Compound  Symmetry  System  Functional  Remark  Result  experiment
Ti$_{16}$Sn$_3$TeO$_{40}$  P1  (010) face  DFT-r2SCAN  -  surface energy per unit area 0.96 J/m^2  -
TiGeO$_4$  I-4m2  -  DFT-HSE06  -  computed E$_g$ 4.03 eV  -
RhPd2Al2Bi  P4/nmm  -  DFT-PBEsol  -  magnetic moment per atom 0.00 Bohr magnetons per atom  -
Mg$_{12}$Sb$_3$AsN$_4$  P4/mmm  -  r²SCAN+rVV10  -  magnetic moment per atom 0.00 Bohr magnetons per atom  -
ScInS$_2$  P6$_3$/mmc  -  DFT-HSE06  -  computed E$_g$ 0.92 eV  -
Ni$_2$Pd$_6$Au$_3$ZnAl$_6$  Cm  -  DFT-r2SCAN  -  V/N 14.3 A^3/atom  -
Cs2Ni2C6O15  R-3c  -  r²SCAN+U  the magnetic order is undecided  magnetic moment per atom 0.00 Bohr magnetons per atom  -
SrGa$_2$Te$_4$  Cccm  -  DFT-HSE06  -  computed E$_g$ 1.07 eV  SrGa2Te4 (I4/mcm): band gap = 0.93 eV (powder, 295 K, diffuse reflectance)
Ta$_2$MnCo$_3$  R-3m  -  r²SCAN, from the Fermi surface  -  direction-averaged plasma frequency 2.84 eV  -
MgCd$_3$S$_4$  Pmn2$_1$  start: r²SCAN  G0W0@r²SCAN  -  lowest direct QP gap from one-shot GW starting from r2SCAN 3.20 eV; energy of the minimum direct gap above E$_g$ in r²SCAN-based G₀W₀ 0.00 eV  -
Sr$_2$Ca$_3$As$_3$  P6$_3$/mcm  -  r²SCAN+rVV10  -  crystallographic density D$_x$ 3.77 g/cm³; E$_{hull}$ (compound itself excluded from the hull) 18 meV/atom; atomisation energy per atom 3.76 eV/atom; DOS at the Fermi level 0.09 per eV per atom  -
NaAu$_2$In$_3$  Cmcm  -  DFT-r2SCAN  -  ΔE$_f$ -0.31 eV/atom  -
Zr$_3$CoSi$_3$  Cmcm  -  DFT-r2SCAN  -  V/N 16.3 A^3/atom  -
CaSc$_2$S$_4$  Pnma  -  DFT-r2SCAN  -  ΔE$_f$ -2.28 eV/atom  -
Hf$_3$Tl$_2$B$_4$  P-6m2  -  DFT-r2SCAN  -  crystallographic density D$_x$ 12.58 g/cm³; E$_{hull}$ (compound itself excluded from the hull) 57 meV/atom; atomisation energy per atom 6.00 eV/atom; DOS at the Fermi level 0.41 per eV per atom  -
Hf$_5$TiN$_8$  I-4  ISPIN = 1  r²SCANh  -  ΔE$_f$ -1.74 eV/atom  -
Nb4MoGe5Sb5  P4/nmm  (001) surface  DFT-r2SCAN  -  surface energy per unit area 0.78 J/m^2  -
BaCu$_3$Al$_2$  Cmcm  -  DFT-r2SCAN  -  ΔE$_f$ -0.25 eV/atom  -
Ba$_4$Sr$_8$Ca$_4$LaAsS$_{16}$  I4/m  -  r²SCAN+rVV10  -  bulk modulus 54 GPa  -
Zn$_{26}$ZrSe$_{27}$  F-43m  -  r²SCAN+rVV10  -  crystallographic density D$_x$ 5.29 g/cm³; E$_{hull}$ (compound itself excluded from the hull) 50 meV/atom; atomisation energy per atom 3.07 eV/atom  -
LaSc$_3$Ge$_2$  P4/nmm  -  DFT-r2SCAN  -  ΔE$_f$ -0.78 eV/atom  -
Rh2NbAl  Fm-3m  -  DFT-r2SCAN  -  V/N 14.9 A^3/atom  -
trihafnium tetranitride (Hf$_3$N$_4$)  Cmcm  -  DFT-r2SCAN  -  crystallographic density D$_x$ 11.82 g/cm³; E$_{hull}$ (compound itself excluded from the hull) 20 meV/atom; atomisation energy per atom 7.32 eV/atom  Hf3N4 (cubic (c-Hf3N4), I-43d): density = 13.06 g/cm³
silicon ditelluride (SiTe$_2$)  I-42d  -  DFT-HSE06  -  computed min. direct gap 2.31 eV  -